In1 Mo1 O4 in #65; DFT (r2SCAN); bulk modulus: 207 GPa
Pd7 Tl1 in #225; DFT (PBEsol) (remark: without LO-TO splitting); top optical phonon: 218 cm⁻¹
ZrW2O8 in P-3m1; N12; mean electronic relative permittivity: 3.531; long-wavelength refractive index (mean over directions): 1.879; birefringence (extraordinary less ordinary index): -0.124
Y5HfZn6 in Immm; DFT (PBEsol); density of states within about 0.4 eV of the Fermi level: 0.857 states/eV per atom
NbVNi6 in P-6m2; DFT (PBEsol); volume: 11 Å³ per atom
C6H4ClNO in #4, (100) plane strained biaxially by +2%; r²SCAN+D4; energy relative to the unstrained cell: 0.467 meV/atom; mean in-plane stress, positive in tension: 0.302 GPa
Br3 Cs2 Tl1 in #71; vdW-DF2; volume: 46 Å³ per atom
ordered Mo0.25W0.75S2 in #44, -1.5% strain applied along the [100] axis; r²SCAN+D3(BJ); computed band gap: 1.1 eV [experiment: Mo0.25W0.75S2 (alloy, P63/mmc): optical gap 1.9 eV (1 layer, reflectance contrast at room temperature)]
Ag1 Cu1 Mg1 Zn6 in #8, (010) plane strained biaxially by +1.5%; DFT (r2SCAN); volume: 15 Å³ per atom
C8H26Al2N4 in #2, P = 1.5 GPa; r²SCAN+D4; mean electron mass: 1.07 electron masses
Pd1 Pt2 Si4 in #166, (0001) plane strained biaxially by -2.4%; v2-sregTM; density of states within about 0.2 eV of the Fermi level: 0.342 states/eV per atom
Na1 O5 P1 Ti1 in #15, fixed NaZrPO5 cell; hybrid DFT (HSE06); computed smallest direct gap: 3.885 eV
Ge1 Mo1 in #62; DFT (r2SCAN); density: 8.679 g/cm³; mean distance to the nearest neighbour: 2.549 Å; lattice constant a: 6.012 Å; lattice constant b: 3.249 Å; lattice constant c: 6.605 Å; mean distance from the Mo site to its 6 nearest neighbours: 2.636 Å
BaSb4O6 in P4/mmm; SevenNet-l3i5 (machine-learned potential); lowest optical phonon at the zone centre (negative if imaginary): -375.8 cm⁻¹
Cd1 Li2 Si1 Te4 in #1; DFT (r2SCAN); hole mass (harmonic mean over directions): 0.519 m_e
beta-NaC2N3, fixed AgC2N3 cell; DFT (r2SCAN); mean electron mass: 1.38 electron masses
CaLiBi in P4/nmm; WC (remark: doubtful); mean electron mass: 1.65 electron masses
Cd3 Se3 Te2 Zn2 in #160; DFT (r2SCAN); volume: 23 Å³ per atom
Bi2Te3-type indium sesquitelluride, +1.5% strain applied along the [11-20] axis; OFR2; computed band gap: 0.0 eV [experiment: unstrained In2Te3 (α, F-43m): band gap 1.1 eV (298 K)]
Pd1 V1 in #123; DFT (PBEsol); elastic Debye temperature: 463.0 K
Nb2 S5 Se3 V2 in #6, AFM, alternating (001) planes; rev-vdW-DF2; volume: 19 Å³ per atom
Au1 Cu4 In1 in #65; AM05; density of states within about 0.2 eV of the Fermi level: 0.299 states/eV per atom
Cr3 Mo5 in #229; SevenNet-l3i5 (machine-learned potential); volume: 14 Å³ per atom
La3Ga5SnO14 in P321; DFT (PBEsol); computed band gap: 3.4 eV [experiment: band gap 4.6 eV (UV-vis absorption edge)]
Hf1 O6 Ru1 Sr2 in #12, P = 10 GPa; rSCAN; net moment: 0.2 μB per atom
Nb3Ru2Mo2 in R-3m; hybrid DFT (HSE06); bulk modulus: 251 GPa
C3 Pb7 Si4 in #160; DFT (r2SCAN); computed band gap: 0.0 eV
Ca1 F6 Lu1 Na1 in #143; DFT (PBEsol); elastic constant C33: 156.6 GPa; elastic constant C44: 50.60 GPa; Poisson's ratio (Hill average): 0.272; longitudinal speed of sound in a polycrystal: 5.272 km/s; transverse speed of sound in a polycrystal: 2.952 km/s; elastic Debye temperature: 429.4 K
Fe1 Ni3 in #139, fixed Ni3Sn cell; DFT (r2SCAN); net moment: 1.4 μB per atom [experiment: unstrained Fe1 Ni3 (Cu3Au type, Pm-3m): saturation moment per atom 1.2 μB (0 K, ordered state)]
Cu1 In4 in #229; DFT (r2SCAN); volume: 24 Å³ per atom
Hf2 N2 Se1 in #194; hybrid DFT (HSE06); volume: 15 Å³ per atom
GaSbO4 (gallium antimonate) in #30; DFT (r2SCAN); energy of formation: -1.8 eV per atom